| compound | space group | case | theory | remark | result | observed |
|---|---|---|---|---|---|---|
| Au₂ZrHf | P4mm | neutral Au-on-Hf antisite (AuHf), cell size N_atoms = 32 | GGA-PBEsol | - | near-Fermi-level density of states (DOS, window half-width ≈ 0.4 eV) 0.594 states/eV per atom | - |
| RuB₂ | Pmmn | Nb substituting for Ru (NbRu), site fraction 1/8 | r2SCAN meta-GGA | - | unit-cell parameter a 2.893 Å; length of lattice vector b 4.630 Å; unit-cell parameter c 4.076 Å; ⟨d⟩ from the doped site to its 8 NNs 2.262 Å; per-atom volume change ΔV/V_0 1.531 % | - |
| NiCu₅Sc₂Ge | Cm | - | r2SCAN meta-GGA | - | E_f -0.29 eV per atom | - |
| Cu₂Au(001) slab | I4₁/amd | slab thickness = 11.5 Å | optB86b-vdW | - | work function φ 5.03 eV | - |
| Zn₄Au₅Ge | P4/mmm | - | vdW-DF | - | near-Fermi-level density of states (DOS, window half-width ≈ 0.2 eV) 0.230 states/eV per atom | - |
| D88 Ti₅Si₃ | - | Cu substituting for Si (CuSi), 8.33% Cu-doped | r2SCAN meta-GGA | - | unit-cell parameter a 7.439 Å; unit-cell parameter c 5.124 Å; ⟨d⟩ from the doped site to its 11 NNs 2.713 Å; per-atom volume change ΔV/V_0 -0.012 % | - |
| MgLa2Ni4Sb3 | P-4m2 | - | HISS | - | near-Fermi-level density of states (DOS, window half-width ≈ 0.4 eV) 0.372 states/eV per atom | - |
| Al₃FeZr₂ | R3̄m | - | PBEsol+DMFT | - | largest paramagnetic-state d-shell local moment at long times 1.325 μB; highest instantaneous on-site magnetic moment of the d electrons 2.122 μB | - |
| CuRh₉Ti₂ | P4/mmm | neutral Cu vacancy (VCu), cell size N_atoms = 48 | r2SCAN meta-GGA | - | near-Fermi-level density of states (DOS, window half-width ≈ 0.4 eV) 0.882 states/eV per atom | - |
| Rh₃LaMg₉ | P1̄ | - | MS-B86bl | - | near-Fermi-level density of states (DOS, window half-width ≈ 0.4 eV) 0.638 states/eV per atom | - |
| Hf₅SSe₈Te | Cm | - | r²SCAN+D3(BJ) | - | calculated E_gap 0.70 eV | - |
| Mg12RhIn3 | P4/mmm | neutral H interstitial, 32-atom cell, from the pure elements | OFR2 | doubtful: it includes the strain energy of another functional's geometry | formation energy E_f 0.03 eV | - |
| Ir₂MnMo | P4/mmm | neutral Mo-on-Mn antisite (MoMn), cell size N_atoms = 32 | PBEsol+DMFT | - | largest paramagnetic-state d-shell local moment at long times 1.233 μB; highest instantaneous on-site magnetic moment of the d electrons 2.338 μB | - |
| La₅Ca(110) slab | P4/mmm | slab thickness = 7.7 Å | GGA-PBEsol | - | specific surface energy 0.75 J m-2 | - |
| Mg₃SSe₂(010) slab | Cc | slab thickness = 18.6 Å | DFT-LDA | - | electron affinity 3.80 eV | - |
| Al₂Ga₂NP₃ | Cm | - | GGA-PBEsol | - | transverse sound velocity v_t of the polycrystalline aggregate 3.977 km s⁻¹; Θ_D (elastic) 508.1 K | - |
| CuNiCo₂(112̄0) slab | R3m | slab thickness = 7.4 Å | HSE06 hybrid DFT | - | work function φ 4.20 eV | - |
| Zn5Se4Te | Imm2 | neutral Zn interstitial, 30-atom cell | N12-SX | - | calculated largest spacing between adjacent energy levels near the Fermi level 1.163 eV; calculated highest occupied to lowest unoccupied eigenvalue gap 0.864 eV | - |
| PdSn | Pnma | (110) surface, 6.6 Å film | r²SCAN+SOC | doubtful: it includes the strain energy of another functional's geometry | specific surface energy 1.16 J m-2 | - |
| SrB₂PbO₆ | R3̄ | - | r2SCAN meta-GGA | - | unit-cell parameter a 5.032 Å; unit-cell parameter c 17.30 Å | - |
| beta-cristobalite SiO2 | I-42d | - | r2SCAN meta-GGA | - | average volume per atom 15.0 Å³ per atom | SiO2 (P3221): volume = 12.55 Å³/atom (diffraction) |
| ZnHg₃Te₄(100) slab | I4̄2m | slab thickness = 12.8 Å | r2SCAN meta-GGA | - | mean NN distance 2.799 Å; separation of the film's two opposite outermost atomic planes 13.28 Å; shortest interatomic distance 2.647 Å | - |
| Al₃CuMg₃Ge₂ | P31m | - | SG4 | - | near-Fermi-level density of states (DOS, window half-width ≈ 0.4 eV) 0.276 states/eV per atom | - |
| Sr-åkermanite (Sr2MgSi2O7) | P-421m | Au substituting for Mg, 1 in 4 | r2SCAN meta-GGA | - | calculated largest spacing between adjacent energy levels near the Fermi level 3.051 eV; calculated highest occupied to lowest unoccupied eigenvalue gap 0.796 eV | undoped Sr2MgSi2O7 (P-421m): optical gap = 7.29 eV (powder, 10 K, host exciton peak in synchrotron VUV excitation spectrum) |